| compound | space group | system | functional | remark | result | experimental value |
|---|---|---|---|---|---|---|
| SrCu4In | F-43m | - | SevenNet-0 (machine-learned potential) | - | formation energy -0.1 eV atom⁻¹ | - |
| BaCuSiGe₂ | #107 | - | PET-OMat-S (machine-learned potential) | - | stiffness matrix element C44 46.46 GPa; Hill-averaged Poisson ratio 0.272; aggregate compressional wave velocity V_P 4.321 km s⁻¹; transverse acoustic velocity v_T in polycrystalline form 2.418 km s⁻¹; θ_D from elastic constants 290.4 K | - |
| CdZnGeSe₄ | #82 | - | DFT-PBEsol | without LO-TO splitting | top zone-centre optical mode 276 cm-1 | - |
| Cs₂MgH₄ | #139 | +2.4% biaxial strain in the (100) plane, other dimensions held | DFT-PBEsol | - | calculated electronic band gap 2.8 eV | - |
| Sc₃Al₂N₅ | #166 | +3% biaxial strain in the (0001) plane | SCAN0 | - | calculated electronic band gap 2.6 eV | - |
| zinc-blende SiGe | - | +1.5% uniaxial strain along [110] | DFT-PBEsol | - | total energy per atom referenced to zero strain 2.116 meV per atom; stress along the uniaxial loading direction (positive for tension) 2.100 GPa | - |
| Ag₂SbAlSe₄ | #82 | - | DFT-PBEsol | - | m_e* 0.64 m₀ | - |
| Mg₃BeSe₄ | #215 | - | DFT-PBEsol | - | aggregate compressional wave velocity V_P 4.818 km s⁻¹; transverse acoustic velocity v_T in polycrystalline form 2.397 km s⁻¹; θ_D from elastic constants 279.3 K | - |
| PbSn | #166 | -3% uniaxial strain along [1-100] | SOGGA | - | density of electronic states g(E) within roughly 0.2 eV on either side of the Fermi level 0.192 states/eV per atom | - |
| BaPbC₄N₄S₄ | #5 | - | WC | doubtful: it includes the strain energy of another functional's geometry | formation energy -0.2 eV atom⁻¹ | - |
| ZnSe | #156 | - | DFT-HSE06 | - | calculated electronic band gap 2.5 eV | ZnSe (phase not stated): band gap = 2.7 eV (300 K, direct; zincblende and wurtzite not distinguished) |
| PdSe2 | Pa-3 | +0.75% biaxial strain in the (001) plane | OFR2 | - | average volume per atom 20 Å3/atom | unstrained PdSe2 (Pbca): volume = 21.20 Å³/atom (diffraction) |